With PBE, we obtain for Cd2ZnSe3(100) (I-4m2, tetragonal) (t_film = 8.5 Å) an ionization potential of 5.67 eV.
With PBEsol, we obtain for NaInTe2(101) (I4/mcm, tetragonal) (t_film = 10.8 Å) an ionization potential of 4.94 eV.
Calculations on a 2D sheet of MoTe4Br (P-1, triclinic) (2-layer slab) with HSE06@PBE yield an ionization potential of 5.15 eV.
Calculations on the (11-20) surface of wurtzite AlP (P63mc) (7.8 Å film) with PBEsol+D3(BJ) yield an ionization potential of 5.88 eV.
Calculations on the (001) face of galena (lead sulfide) (t_film = 11.8 Å) with PBE yield an ionization potential of 4.48 eV. Experimentally, PbS (Fm-3m) has an ionisation energy of 5 eV (photoemission threshold).
With PBE, we obtain for Al5NP4(100) (Imm2, orthorhombic) (t_film = 5.6 Å) an ionization potential of 5.35 eV.
Calculations on a 2D sheet of germanium phosphide with PBEsol yield an ionization potential of 5.69 eV.
With LDA, we obtain for a sheet of rhombohedral Sb2Se3 (R-3m) (1 layer) an ionization potential of 5.45 eV. In experiments on Sb2Se3 (orthorhombic, Pbnm setting, Pnma), the ionisation energy is 5.13 eV ((100) face, XPS valence band edge and secondary electron cut-off).
Calculations on a sheet of CdTeMoO6 (P-421m) (2 layers) with LDA yield an ionization potential of 8.33 eV.
Calculations on BaPbSn2S4(010) (C2/m, monoclinic) (t_film = 6.3 Å) with PBEsol yield an ionization potential of 3.90 eV.
Calculations on a 2D sheet of ordered GeTe0.5S0.5 with PBE0@PBE yield an ionization potential of 4.86 eV.
With r2SCAN, we obtain for the (100) surface of Si2CGe (Pmn21) (11.7 Å film) an ionization potential of 4.90 eV.
With PBE0@PBE, we obtain for 2H-aluminum nitride(11-20) (t_film = 9.4 Å) an ionization potential of 7.14 eV. When AlN (P63mc) is measured, the ionisation energy is 9.5 eV (air-exposed epitaxial film, unchanged after sputter and anneal, synchrotron ARUPS).
With PBE, we obtain for ordered Hf0.5Ti0.5O2(001) (P2/c, monoclinic) (t_film = 5.1 Å) an ionization potential of 6.14 eV.
Calculations on a 2D sheet of In4AlGaSe6 with PBEsol (remark: doubtful) yield an ionization potential of 5.98 eV.
With PBEsol, we obtain for the (11-20) surface of h-ScN (P63/mmc) (5.5 Å film) an ionization potential of 3.21 eV.
Calculations on a (001)-oriented film of germanium dioxide (thickness of about 9 Å, with substitution of the outermost O by Se) with optB88-vdW yield an ionization potential of 6.45 eV.
Calculations on ordered Ga0.6Al0.4As0.2Sb0.8(100) (Imm2, orthorhombic) (t_film = 4.3 Å) with PBEsol yield an ionization potential of 4.92 eV.
Calculations on monoclinic GaAlO3(100) (C2/m, monoclinic) (t_film = 11.7 Å) with PBEsol yield an ionization potential of 6.83 eV.
With PBE+D3(BJ), we obtain for orthorhombic copper germanium selenide(100) (t_film = 4.0 Å) an ionization potential of 4.70 eV.
Calculations on a (110)-oriented film of zinc tin antimonide (thickness of about 9 Å, with substitution of the outermost Sb by P) with PBEsol yield an ionization potential of 4.89 eV.
Calculations on rhombohedral antimony(0001) (R-3m, rhombohedral) (t_film = 3.7 Å) with LDA yield an ionization potential of 5.31 eV.
Calculations on 2H delafossite copper aluminum oxide(11-20) (t_film = 5.7 Å) with PBEsol yield an ionization potential of 4.83 eV.
Calculations on ordered Sn0.4Ge0.6Se0.2Te0.8(010) (Cm, monoclinic) (t_film = 8.5 Å) with PBEsol (remark: doubtful: the k-mesh, or the interpolation on it, may be too coarse) yield an ionization potential of 4.55 eV.
Calculations on a sheet of alpha-GeSe (Pnma) (4 layers) with LDA yield an ionization potential of 4.77 eV. Measurements on GeSe (orthorhombic layered, Pnma) find an ionisation energy of 5.48 eV (XPS).
With WC, we obtain for hafnium carbide(0001) (P6_3/mmc, hexagonal) (t_film = 9.3 Å) an ionization potential of 4.04 eV.
With r2SCAN, we obtain for Al6As4SbP(010) (Cm, monoclinic) (t_film = 18.4 Å) an ionization potential of 5.45 eV.
With PBE, we obtain for zinc silicon nitride(11-20) (R-3m, rhombohedral) (t_film = 5.6 Å) an ionization potential of 5.27 eV.
Calculations on ordered Sc0.6Al0.4N(100) (C2/m, monoclinic) (t_film = 8.8 Å) with r2SCAN yield an ionization potential of 4.06 eV.
Calculations on ordered Mg2Si0.5Ge0.5(101) (P4/mmm, tetragonal) (t_film = 3.6 Å) with HSE03 yield an ionization potential of 3.61 eV.
With PBE, we obtain for the (110) surface of MgO (Fm-3m) (9.0 Å film) an ionization potential of 4.67 eV. In the lab, MgO (Fm-3m) shows an ionisation energy of 6.7 eV (MIES).
Calculations on SrZn2N2(11-20) (P-3m1, trigonal) (t_film = 3.6 Å) with PBE+D3 yield an ionization potential of 3.09 eV.